{"compound": "(010)-oriented AlAg2 surface", "space_group": "Cm", "system": "7.3 Å film", "method": "DFT-r2SCAN", "workfunction [eV]": 4.32}
{"compound": "Cu6Pt7NiCo2", "space_group": "P1", "method": "DFT-HSE06", "density of electronic states g(E) within roughly 0.4 eV on either side of the Fermi level [states/eV per atom]": 0.332, "spin polarisation of the electronic states near the Fermi level [%]": -18.27, "largest local spin magnetic moment μ_spin [μ_B]": 2.354}
{"compound": "(010)-oriented Al4Ni2ScCa surface", "space_group": "Amm2", "system": "10.0 Å film", "method": "optPBE-vdW", "workfunction [eV]": 4.15}
{"compound": "(110)-oriented CuRu2NbTa2 surface", "space_group": "P4mm", "system": "4.3 Å film", "method": "DFT-PBEsol", "density of electronic states g(E) within roughly 0.2 eV on either side of the Fermi level [states/eV per atom]": 1.026}
{"compound": "ZrOTe", "space_group": "P4/nmm", "system": "2D form, 2 layers", "method": "HSE06+D3", "valence band maximum below the vacuum level [eV]": 5.63}
{"compound": "Al2AgCuO4", "space_group": "P2/m", "method": "RPA@r²SCAN", "ΔE_mix vs. R-3m CuAlO2 and R-3m AgAlO2 [meV per atom]": 7.100}
{"compound": "B5N4P", "space_group": "Imm2", "system": "neutral V_B center (next to 3 N), 70-atom cell", "method": "DFT-PBEsol", "remark": "doubtful: the cell isn't fully relaxed", "density of electronic states g(E) within roughly 0.4 eV on either side of the Fermi level [states/eV per atom]": 0.068}
{"compound": "In2Au3Ni4", "space_group": "C2/m", "method": "DFT-r2SCAN", "average bond length from Ni to its 12 closest atoms [Å]": 2.768}
{"compound": "indium(I) selenide", "space_group": "P63/mmc", "system": "Cd_In center, 1 in 16", "method": "TM", "remark": "doubtful: it includes the strain energy of another functional's geometry", "substitutional energy [eV]": 0.02}
{"compound": "(11-20)-oriented ordered Sr0.5Ca0.5F surface", "space_group": "R-3m", "system": "12.3 Å film", "method": "SOGGA", "remark": "doubtful: it includes the strain energy of another functional's geometry", "E_surf [J/m2]": 0.49}
{"compound": "barium azide", "space_group": "P21/m", "system": "As_N center (site 5 of 6), 1 in 48", "method": "DFT-PBEsol", "remark": "doubtful: two programs disagree under PBEsol", "substitutional energy [eV]": 3.36}
{"compound": "Rh6HfGe3P", "space_group": "P-6m2", "system": "Sn_Ge center, 1 in 9", "method": "DFT-r2SCAN", "lattice parameter a [Å]": 7.072, "unit-cell parameter c [Å]": 3.767, "mean distance between the dopant and its 6 nearest neighbours [Å]": 2.617, "ΔV_atom/V_atom [%]": 1.773}
{"compound": "(010)-oriented Ba3Ge4 surface", "space_group": "Immm", "system": "7.5 Å film", "method": "HISS", "workfunction [eV]": 3.26}
{"compound": "Al8Mn4Lu", "space_group": "C2/m", "system": "Pb_Al center (14-fold site), 1 in 16", "method": "PET-OMat-S (machine-learned potential)", "substitutional energy [eV]": 1.81}
{"compound": "AlCu8", "space_group": "I4/mmm", "method": "EAM (force field)", "volume per atom [A^3/atom]": 12.0}
{"compound": "CaIrB", "space_group": "C2/m", "system": "(100) surface, 3.5 Å film", "method": "PET-OMAD-S (machine-learned potential)", "remark": "doubtful", "E_surf [J/m2]": 1.68}
{"compound": "Ge5Si4C", "space_group": "Imm2", "system": "neutral Si_Ge center (site 2 of 5), 50-atom cell, from the pure elements", "method": "DFT-r2SCAN", "defect formation energy [eV]": -0.08}
{"compound": "Mn7Cr2Hf3", "space_group": "C2/m", "method": "DFT-r2SCAN", "remark": "doubtful: the cell may not be fully relaxed", "largest local spin magnetic moment μ_spin [μ_B]": 3.364}
{"compound": "Al3PtCa2", "space_group": "R-3m", "method": "HSE12s", "single-crystal elastic constant C33 [GPa]": 165.7, "single-crystal elastic constant C44 [GPa]": 54.23, "Poisson's ratio ν_H in the Hill approximation": 0.218}
{"compound": "YRuO3", "space_group": "Pnma", "system": "(100) surface, 11.6 Å film", "method": "DFT-r2SCAN", "E_surf [J/m2]": 1.65}
{"compound": "In6P5As", "space_group": "Pmm2", "system": "Ru_In center (site 4 of 4), 1 in 12", "method": "r²SCAN+D3(BJ)-ATM", "remark": "doubtful: it includes the strain energy of another functional's geometry", "substitutional energy [eV]": 1.78}
{"compound": "GaFeZr", "space_group": "P-62m", "method": "DFT-r2SCAN", "density of electronic states g(E) within roughly 0.4 eV on either side of the Fermi level [states/eV per atom]": 0.861}
{"compound": "Al4Cu4Mo3", "space_group": "Cm", "method": "HSE12s+SOC", "density of electronic states g(E) within roughly 0.4 eV on either side of the Fermi level [states/eV per atom]": 0.345}
{"compound": "Ti6WIr5", "space_group": "Cmmm", "system": "neutral Ir vacancy (site 3 of 3), 36-atom cell, from the pure elements", "method": "vdW-DF2", "remark": "doubtful: it includes the strain energy of another functional's geometry", "defect formation energy [eV]": 0.82}
{"compound": "Al9Hf2Sc", "space_group": "P4/mmm", "system": "neutral Hf_Al center (site 3 of 4), 24-atom cell", "method": "DFT-HSE06", "density of electronic states g(E) within roughly 0.4 eV on either side of the Fermi level [states/eV per atom]": 0.304}
{"compound": "(010)-oriented BiCuO2 surface", "space_group": "C2/m", "system": "5.4 Å film", "method": "HISS", "valence band maximum below the vacuum level [eV]": 5.61}
{"compound": "LuTaO4", "space_group": "C2/m", "system": "(001) surface, 13.4 Å film", "method": "DFT-PBEsol", "E_surf [J/m2]": 1.21}
{"compound": "cubic Laves phase Co2Ti", "method": "SG4", "density of electronic states g(E) within roughly 0.4 eV on either side of the Fermi level [states/eV per atom]": 1.398}
{"compound": "montroydite (mercuric oxide)", "space_group": "Pnma", "system": "Co_Hg center, 1 in 16", "method": "DFT-HSE06", "calculated largest spacing between adjacent energy levels near the Fermi level [eV]": 1.625, "calculated occupied-unoccupied gap [eV]": 1.625, "total spin magnetic moment of the cell [μ_B]": 3, "largest local spin magnetic moment μ_spin [μ_B]": 2.553, "expt.": "undoped HgO (Pnma): band gap 1.9 eV (powder)"}
{"compound": "InCdRbCl6", "space_group": "P312", "system": "neutral Cl_i center, 27-atom cell, from the pure elements", "method": "MACE-MPA-0 (machine-learned potential)", "defect formation energy [eV]": 0.41}
{"compound": "GaAuBrI3", "space_group": "P1", "method": "rev-vdW-DF2", "effective mass of electrons [mₑ]": 0.36}
{"compound": "LuBiO2", "space_group": "R-3m", "system": "(11-20) surface, 6.8 Å film", "method": "DFT-HSE06", "remark": "doubtful", "valence band maximum below the vacuum level [eV]": 2.86}